First-principles data

| Crystal | Space group | System | Theory | Volume per atom [Å^3/atom] | experiment |
|---|---|---|---|---|---|
| cadmoselite (cadmium(II) selenide) | - | -2% biaxial strain in the (0001) plane | PBEsol | 27.6 | unstrained CdSe (P63mc): volume = 28.05 Å³/atom (diffraction) |
| Ta | Im-3m | +3% biaxial strain in the (001) plane | optB88-vdW | 18.5 | unstrained Ta (Im-3m): volume = 18.01 Å³/atom (diffraction) |
| rock-salt ZrB | Fm-3m | - | PBEsol | 14.4 | - |
| zinc blende ZnS | F-43m, No. 216 | -1% biaxial strain in the (001) plane | Stillinger-Weber (force field) | 19.6 | unstrained ZnS (F-43m): volume = 19.84 Å³/atom (diffraction) |
| Ru2Ge3 | I4/mmm | - | PBE | 14.9 | Ru2Ge3 (Pbcn): volume = 15.11 Å³/atom (diffraction) |
| hexagonal close-packed metallic silver | - | at 4.5 GPa | PET-OMat-S (machine-learned potential) | 17.0 | Ag (P63/mmc) at ambient pressure: volume = 17.81 Å³/atom (diffraction) |
| PtS | P42/mmc | at 3 GPa | PBEsol | 17.9 | PtS (P42/mmc) at ambient pressure: volume = 18.36 Å³/atom (diffraction) |
| B2 TiRu | Pm-3m, No. 221 | at 4.5 GPa | PBEsol | 13.9 | TiRu (Pm-3m) at ambient pressure: volume = 14.42 Å³/atom (diffraction) |
| Sc3TiRu4 | Im-3m, No. 229 | - | PBEsol | 15.4 | - |
| rock salt caesium fluoride | - | - | r²SCAN | 27.4 | volume = 27.11 Å³/atom (diffraction) |
| Co2HfSi2 | I4/mmm, No. 139 | - | PET-OMAD-S (machine-learned potential) | 13.0 | - |
| Ca2ZnN2 | I4/mmm | at 8 GPa | PBE | 15.0 | Ca2ZnN2 (I4/mmm) at ambient pressure: volume = 16.26 Å³/atom (diffraction) |
| body-centered cubic columbium | - | - | PBE | 18.0 | volume = 18.56 Å³/atom (diffraction) |
| lanthanum platinum borocarbide (LaPt2B2C) | I4/mmm, No. 139 | - | BLYP | 14.3 | - |
| Ag2CuIn | P-6m2, No. 187 | - | r²SCAN | 17.5 | - |
| w-aluminium nitride | - | -1% biaxial strain in the (0001) plane | MEAM (force field) | 10.3 | unstrained AlN (P63mc): volume = 10.43 Å³/atom (diffraction) |